DFT (r2SCAN) run on Mg11InSe8S4 in P1 finished: ε_∞ (r2SCAN) = 4.54
DFT (r2SCAN) run on monoclinic CaSi2Th in C2/c, #15, (001) slab (remark: on (001), next to Ca, Si and Th) finished: ΔE‡_diss(N2*, r²SCAN) = 0.56 eV, energy of dissociatively adsorbed N2 with adjacent fragments, using the r²SCAN functional = -3.02 eV
HSE06 with spin-orbit coupling where it matters, over all directions run on monoclinic O5SSn in C2/c, #15 finished: average electron effective mass = 0.61 mₑ
hybrid DFT (HSE06) run on orthorhombic O3Te in Pnma, #62 finished: theoretical min. direct gap = 2.94 eV, theoretical band gap including spin-orbit coupling = 2.93 eV [lab value: O3Te (R-3c): optical gap 3.1 eV (at an unstated temperature, by diffuse reflectance)]
DFT (r2SCAN) run on orthorhombic BaLiS3Y in Cmcm, #63 finished: bulk elastic modulus = 52 GPa
DFT (r2SCAN) run on orthorhombic Li4N3Ta in Ibca, #73, (010) slab (remark: on (010), next to Li and N) finished: energy of dissociatively adsorbed H2 with adjacent fragments, using the r²SCAN functional = -0.68 eV
DFT (r2SCAN) run on rhombohedral Ag3CrF6 in R-3, #148, (01-12) slab finished: adsorption energy of intact H2 (r²SCAN) = -0.13 eV
DFT (r2SCAN) run on triclinic Al2MgO24Si10 in P1, #1 finished: formation energy with respect to competing phases = 85 meV/atom, atomization energy per atom = 6.33 eV/atom
DFT (r2SCAN) run on Na9Li3BiNb3O16 in R3m finished: atomic volume = 11.8 Å^3/atom
DFT (r2SCAN) run on orthorhombic O4SnW in Pnma, #62 finished: ρ = 5.21 g/cc, atomization energy per atom = 5.72 eV/atom
r2SCAN+rVV10 run on trigonal BiCaIMg in P-3m1, #164 finished: net magnetization = 0.00 Bohr magnetons per atom
DFT (r2SCAN) run on tetragonal AuHgRe2Ti3 in I4mm, #107 finished: formation enthalpy = -0.41 eV/atom
DFT (r2SCAN) run on AgSO4 in P21/m finished: ρ = 4.28 g/cc, formation energy with respect to competing phases = 9 meV/atom, atomization energy per atom = 3.87 eV/atom
r2SCAN+U run on triclinic Ag23F48InKNi7 in P1, #1 finished: atomic volume = 13.6 Å^3/atom
DFT (r2SCAN) run on ZnBeAlPN4 in Pc, (110) surface (remark: may be polar) finished: surface energy σ = 1.87 J/m^2
r2SCAN+rVV10 run on monoclinic In5MgSc4Te10 in C2/m, #12, H interstitial (H_{i}) finished: binding energy E_b of one inserted H atom = -1.00 eV, volume change on inserting one H atom = 15.1 Å^3, H-induced change in net cell magnetic moment (one atom added) = 0.00 μB
hybrid DFT (HSE06) run on LiNbO3-type O3SnZn in R3c, #161 finished: theoretical min. direct gap = 3.20 eV, ρ = 6.87 g/cc, formation energy with respect to competing phases = 42 meV/atom [lab value: band gap 3.4 eV]
r2SCAN+rVV10 run on YB3O6 in C2/c finished: atomic volume = 9.5 Å^3/atom
r2SCANh run on Ba2MgGe2 in P4/mbm finished: formation enthalpy = -0.48 eV/atom
r2SCAN+rVV10 run on rhombohedral Ge3O24Se8Sn in R-3, #148, (0001) slab finished: surface energy σ = 0.92 J/m^2
DFT (PBEsol) run on LaV3O9 in Pna21 finished: theoretical min. direct gap = 1.75 eV
r2SCAN+rVV10 run on orthorhombic AlSb in Pnnm, #58 finished: ρ = 4.12 g/cc, atomization energy per atom = 3.42 eV/atom [lab value: AlSb (F-43m): cohesive energy 160 kcal/mol, or 3.47 eV per atom; AlSb (cubic, F-43m): density 4.26 g/cm³ (298 K)]
r2SCAN+rVV10 run on MoTe2O7 in Pmn21 finished: shear modulus μ = 18 GPa, Young's modulus E = 45 GPa
DFT (r2SCAN) run on orthorhombic Ba2O10PbSSi2 in Pnma, #62 finished: net magnetization = 0.00 Bohr magnetons per atom